1. full-Heusler MnCo2Al, vanadium on the manganese site, 1/8 substitution: DFT-PBEsol lattice constant a 5.635 Å, average nearest-neighbor distance at the 8-coordinate dopant site 2.413 Å, ΔV_atom/V_atom 0.530 %
2. Pb7SSe4Te2 (Fmm2, orthorhombic), Al_Pb (site 3 of 7), 1/14 substitution: DFT-r2SCAN (remark: doubtful: the k-mesh, or the interpolation on it, may be too coarse) lattice constant a 6.152 Å, lattice parameter b 6.254 Å
3. Fe2Al3 (I4/mmm, tetragonal): DFT-PBEsol lattice constant a 2.914 Å, c lattice constant 14.24 Å, mass per unit volume 5.292 g/cm³, mean NN distance 2.427 Å, closest atom–atom distance 2.407 Å
4. Fe12CoGe3 (Pm-3m, cubic), Si_Ge, 1/6 substitution: DFT-PBEsol lattice constant a 5.614 Å, average nearest-neighbor distance at the 8-coordinate dopant site 2.404 Å, ΔV_atom/V_atom -0.679 %
5. VCo3Ni3 (P63/m, hexagonal): DFT-r2SCAN (remark: doubtful) lattice constant a 6.608 Å, c lattice constant 4.016 Å, mass per unit volume 8.831 g/cm³, mean NN distance 2.458 Å, closest atom–atom distance 2.449 Å
6. Cu2Sb2S5 (C2/m): r2SCAN+D3(BJ) lattice constant a 16.74 Å, lattice parameter b 3.808 Å, c lattice constant 6.140 Å, mass per unit volume 4.557 g/cm³, mean NN distance 2.294 Å, interaxial angle β in the conventional cell 98.63 deg
7. Mg2AgInSe4 (I-42m), Ga substituting for In, 1 in 5: DFT-r2SCAN lattice constant a 6.063 Å, c lattice constant 11.68 Å, average nearest-neighbor distance at the 4-coordinate dopant site 2.425 Å, ΔV_atom/V_atom -1.167 %
8. Mg2ScZrAu2Ag2 (P-4m2), Hf substituting for Zr, 1 in 4: DFT-r2SCAN lattice constant a 4.729 Å, c lattice constant 6.654 Å, average nearest-neighbor distance at the 8-coordinate dopant site 2.851 Å, ΔV_atom/V_atom -0.277 %
9. Hg3ZrSe2Br6 (P21/c, monoclinic): DFT-r2SCAN lattice constant a 7.087 Å, lattice parameter b 7.717 Å, c lattice constant 13.67 Å, interaxial angle β in the conventional cell 91.44 deg [experiment: a = 7.02, c = 13.51 Å (diffraction, on the paper's own axes)]
10. LaIr2Si2 (P4/nmm): DFT-r2SCAN lattice constant a 4.201 Å, c lattice constant 9.994 Å, mass per unit volume 10.91 g/cm³, mean NN distance 2.600 Å, mean separation ⟨d⟩ between silicon and its 4 closest neighbors 2.451 Å [experiment: a = 4.187, c = 9.938 Å (powder XRD)]
11. ScRu2CoGa4 (R-3m), Fe substituting for Co, 1 in 4: DFT-r2SCAN lattice constant a 4.251 Å, c lattice constant 21.59 Å, average nearest-neighbor distance at the 8-coordinate dopant site 2.521 Å, ΔV_atom/V_atom -0.079 %
12. permingeatite (Cu3SbSe4), Ag_Cu (site 1 of 2), 1/12 substitution: DFT-r2SCAN lattice constant a 5.702 Å, c lattice constant 11.33 Å, average nearest-neighbor distance at the 4-coordinate dopant site 2.610 Å, ΔV_atom/V_atom 1.663 %
13. Mg3Sc4Cu (P4/mmm, tetragonal), Li_Mg (13-fold site), 1/12 substitution: DFT-r2SCAN lattice constant a 3.272 Å, c lattice constant 16.28 Å, average nearest-neighbor distance at the 13-coordinate dopant site 3.255 Å, ΔV_atom/V_atom -0.392 %
14. BeZn4Te5 (R3m), Bi substituting for Zn (site 3 of 4), 1 in 16: DFT-r2SCAN lattice constant a 4.301 Å, c lattice constant 52.87 Å, average nearest-neighbor distance at the 4-coordinate dopant site 3.035 Å, ΔV_atom/V_atom 3.022 %
15. Nb5Ga2Sb (I4/mcm, tetragonal): DFT-r2SCAN lattice constant a 6.801 Å, c lattice constant 12.21 Å
16. CaMgGa2 (Fm-3m): DFT-r2SCAN lattice constant a 6.966 Å, mass per unit volume 4.004 g/cm³, mean NN distance 3.017 Å, closest atom–atom distance 3.017 Å
17. ordered Hf0.25Zr0.75O2 (C222, orthorhombic): DFT-HSE06 lattice constant a 5.654 Å, lattice parameter b 10.65 Å, c lattice constant 5.654 Å
18. In2Al4AsSb5 (P1, triclinic): DFT-r2SCAN lattice constant a 4.381 Å, lattice parameter b 7.233 Å, c lattice constant 11.59 Å
19. chalcopyrite-type ZnSnP2, N_P, 1/16 substitution: DFT-r2SCAN lattice constant a 5.605 Å, c lattice constant 11.16 Å, average nearest-neighbor distance at the 4-coordinate dopant site 2.138 Å, ΔV_atom/V_atom -3.073 %
20. ordered Sn0.3125Ge0.3125Si0.375 (P1, triclinic): DFT-r2SCAN lattice constant a 4.129 Å, lattice parameter b 7.204 Å, c lattice constant 14.17 Å
21. Y4SiAs2Se (I-4m2, tetragonal), Sb_As (site 2 of 2), 1/8 substitution: DFT-r2SCAN lattice constant a 5.845 Å, c lattice constant 11.70 Å, average nearest-neighbor distance at the 6-coordinate dopant site 2.987 Å, ΔV_atom/V_atom 1.343 %
22. Gd2Hf2O7 (Fd-3m), Bi substituting for Hf, 1 in 8: DFT-PBEsol lattice constant a 10.54 Å, average nearest-neighbor distance at the 6-coordinate dopant site 2.220 Å, ΔV_atom/V_atom 1.755 %
23. CrFe4Ir (F-43m), Pt substituting for Ir, 1 in 4: DFT-r2SCAN lattice constant a 6.790 Å, average nearest-neighbor distance at the 16-coordinate dopant site 2.859 Å, ΔV_atom/V_atom 0.891 %
24. Cd2Hg2Se3Te (P1, triclinic): DFT-r2SCAN lattice constant a 4.428 Å, lattice parameter b 7.660 Å, c lattice constant 7.667 Å
25. LiCaGaF6 (P312, trigonal): DFT-HSE06 lattice constant a 5.096 Å, c lattice constant 4.912 Å
26. RbGdTe4 (P4/nbm), S substituting for Te, 1 in 16: DFT-PBEsol lattice constant a 6.702 Å, c lattice constant 9.067 Å, average nearest-neighbor distance at the 3-coordinate dopant site 2.721 Å, ΔV_atom/V_atom -1.829 %
27. Rb6HgS4 (P63mc), N substituting for S (8-fold site), 1 in 16: DFT-r2SCAN lattice constant a 10.31 Å, c lattice constant 8.031 Å, mean nearest-neighbor distance dNN of the dopant site 2.208 Å, ΔV_atom/V_atom -1.459 %
28. Ta4Pt (I4/m): DFT-r2SCAN lattice constant a 7.135 Å, c lattice constant 3.412 Å
29. Rb2BaO2 (C2/m, monoclinic): DFT-PBEsol lattice constant a 6.884 Å, lattice parameter b 3.976 Å, c lattice constant 10.29 Å
30. SrAuP (Cmc21, orthorhombic): DFT-PBEsol lattice constant a 5.977 Å, lattice parameter b 7.665 Å, c lattice constant 6.250 Å, mass per unit volume 7.320 g/cm³, mean NN distance 2.614 Å, closest atom–atom distance 2.387 Å
31. YScAl2N4 (P2/m, monoclinic): DFT-r2SCAN lattice constant a 5.352 Å, lattice parameter b 3.123 Å, c lattice constant 5.410 Å
32. CrCoGe (P63/mmc, hexagonal), Ga_Ge, 1/12 substitution: DFT-PBEsol lattice constant a 4.051 Å, c lattice constant 4.990 Å, average nearest-neighbor distance at the 11-coordinate dopant site 2.544 Å, ΔV_atom/V_atom -0.035 %